DFT results

rock-salt ZrN (at 2.5 GPa) was studied in r2SCAN, where its ρ(300 K) equals 14.0 uOhm cm. In the lab, ZrN (NaCl type, Fm-3m) at ambient pressure shows a resistivity of 13.6 μΩ cm (298 K). Within PBE+D3(BJ), rock-salt NaF is found to have a volume of 12.6 Å³/atom. When NaF (Fm-3m) is measured, the volume is 12.44 Å³/atom (303 K, diffraction). Within r2SCAN, rhombohedral Sb is found to have a free-carrier plasma energy averaged over all directions of 2.429 eV, a free-carrier plasma energy in the ab plane of 2.753 eV, an unscreened plasma frequency along c of 1.595 eV, a ρ × λ (directional average) of 79.05 10⁻¹⁶ Ω m², a ρ$_{0λ}$ within the basal plane of 63.00 10⁻¹⁶ Ω m² and a ρλ figure of merit for c-axis transport of 161.1 10⁻¹⁶ Ω m². Within PBEsol, marcasite-type RuAs2 (Pnnm) (+1% biaxial strain in the (001) plane) is found to have a maximum first-shell bond length around ruthenium of 2.480 Å and a (001) out-of-plane strain of -0.521 %. Within rev-vdW-DF2, SiC (P$\bar{6}$m2) (-0.5% biaxial strain in the (0001) plane) (remark: without LO-TO splitting) is found to have a maximum zone-center phonon frequency (no LO-TO splitting) of 1017 cm^-1. In the lab, unstrained SiC (3-layer polytype, F-43m) shows a highest zone-centre phonon of 795 cm⁻¹ (Raman). Within PBEsol, rock-salt PbSe (Fm-3m) (remark: without LO-TO splitting) is found to have a maximum zone-center phonon frequency (no LO-TO splitting) of 54 cm^-1. In the lab, it shows a zone-centre TO phonon of 44 cm⁻¹ (300 K). Within PBEsol, cubic BaF$_{2}$ is found to have a CBM effective mass of 0.49 m_0. zinc-blende ZnS (-1.5% biaxial strain in the (001) plane) was studied in GW (G0W0@PBE), where its theoretical direct gap E$_{g}$,dir equals 3.397 eV. Experiment gives unstrained ZnS (zincblende, F-43m) a band gap of 3.85 eV (19 K, measured value quoted from literature). zinc-blende AlP (F-43m) was studied in PET-OMAD-S (machine-learned potential), where its volume equals 20.5 Å³/atom. Within PBEsol, cubic antiperovskite K$_{3}$OI (at 6 GPa) is found to have a lattice constant a of 4.955 Å, a mass density of 3.551 g/cm3, a mean nearest-neighbour (NN) spacing of 2.683 Å, a distance from iodine to the closest atom in its first coordination shell of 3.504 Å, a maximum first-shell bond length around iodine of 3.504 Å and a relative change in volume ΔV/V$_{0}$ of -16.79 %. When K3OI (Pm-3m) at ambient pressure is measured, a = 5.283 Å (diffraction structure determination). Within PBEsol, L12 Al$_{3}$Sc (at 10 GPa) is found to have a lattice constant a of 3.952 Å, a mass density of 3.388 g/cm3, a mean nearest-neighbour (NN) spacing of 2.794 Å, a distance from aluminum to the closest atom in its first coordination shell of 2.794 Å, a maximum first-shell bond length around aluminum of 2.794 Å and a relative change in volume ΔV/V$_{0}$ of -8.662 %. Experimentally, Al3Sc (L12, Pm-3m) at ambient pressure has a = 4.106 Å. Experimentally, Al3Sc (Pm-3m) at ambient pressure has a density of 3.032 g/cm³ (X-ray density). Pd (Fm-3m) was studied in LDA, where its electronic DOS in a window of about ±0.2 eV centered on the Fermi energy equals 2.041 states/eV per atom, its average Fermi velocity equals 3.032 10⁵ m/s, its free-carrier plasma energy averaged over all directions equals 7.688 eV and its ρ × λ (directional average) equals 3.989 10⁻¹⁶ Ω m². Measurements on it find a plasma energy of 5.5 eV.